First-principles data

## Ba₂CoSbO₆ [Fm3̄m]
GGA-PBEsol results
remark: not the ground state
atomic volume: 13 Å3/atom

## PdPt₃Zn₄ [P4/mmm]
GGA-PBEsol results
atomic volume: 14 Å3/atom

## GaAl2N2P [Cm], -1.2% biaxial strain in the (100) plane
r²SCAN results
atomic volume: 13 Å3/atom

## NbFePtPd [I4̄m2]
r²SCAN results
atomic volume: 15 Å3/atom

## MgRuCoSi [F4̄3m]
r²SCAN results
atomic volume: 12 Å3/atom

## Ba₂Y₂O₅ [Ima2]
r²SCAN results
atomic volume: 19 Å3/atom

## RhPt3 [P4/mmm]
SCAN+rVV10 results
atomic volume: 14 Å3/atom

## Cu2Co2PtNi [P4/mmm], -0.5% biaxial strain in the (001) plane
GGA-PBEsol results
atomic volume: 12 Å3/atom

## Cd2Zn3S2Se3 [R3m]
GGA-PBEsol results
atomic volume: 23 Å3/atom

## SnWS₄ [P2/m]
r2SCAN+rVV10+SOC results
atomic volume: 21 Å3/atom

## K2CdBr3Cl [Cm]
PET-OMAD-S (machine-learned potential) results
atomic volume: 31 Å3/atom

## HfNb₂O₇ [Pa3̄], at 2 GPa
r²SCAN results
atomic volume: 19 Å3/atom

## IrSi₂ [Cmce]
r2SCAN+SOC results
atomic volume: 15 Å3/atom

## Cs₄Sn₃PbSb₄ [P3m1], -1.6% biaxial strain in the (10-10) plane
SevenNet-0 (machine-learned potential) results
atomic volume: 43 Å3/atom

## Ga₂SbBi [I4̄2d]
MACE-MPA-0 (machine-learned potential) results
atomic volume: 31 Å3/atom

## CuInSTe [I212121]
r²SCAN results
atomic volume: 26 Å3/atom

## CaAl₂S₄ [I422]
PET-MAD-S 1.6 (machine-learned potential) results
atomic volume: 22 Å3/atom

## Be4IrIn [F-43m]
MS0 results
atomic volume: 11 Å3/atom

## HfTe₂S [P2₁/m]
r2SCAN+D3(BJ) results
atomic volume: 25 Å3/atom

## MgTi₂Au₃ [P4/mmm]
r2SCAN+D3(BJ) results
atomic volume: 17 Å3/atom

## Ba₂Ag₂S₃O [Fmmm]
HSEsol results
atomic volume: 23 Å3/atom

## MgCdSSe [R3m], -2.25% biaxial strain in the (0001) plane
PET-OMAD-S (machine-learned potential) results
atomic volume: 25 Å3/atom

## NaCuS [P6₃/mmc]
WC results
atomic volume: 18 Å3/atom

## Sc2PBi [P63/mmc], at 1 GPa
MACE-MPA-0 (machine-learned potential) results
atomic volume: 22 Å3/atom

## Mg₂InPN₄ [Pmn2₁]
MACE-MPA-0 (machine-learned potential) results
atomic volume: 12 Å3/atom

## Zr₆GaZn [P6̄m2]
GGA-PBEsol results
atomic volume: 20 Å3/atom

## Ta₂NbSiC₄ [P3m1]
HSE results
atomic volume: 13 Å3/atom

## Ba₂CoIn [R3m]
GGA-PBEsol results
atomic volume: 37 Å3/atom

## CaRhSi [P4/nmm]
BLYP results
atomic volume: 21 Å3/atom

## Sr₃Al₂As₃P [C2], +1.2% uniaxial strain along [100]
HSE results
atomic volume: 27 Å3/atom

## SrAl₂O₄ [C2]
PET-OMat-S (machine-learned potential) results
atomic volume: 14 Å3/atom
observed: SrAl2O4 (P21): volume = 13.71 Å³/atom (diffraction)

## RuPt [Pm-3m]
HSE results
atomic volume: 15 Å3/atom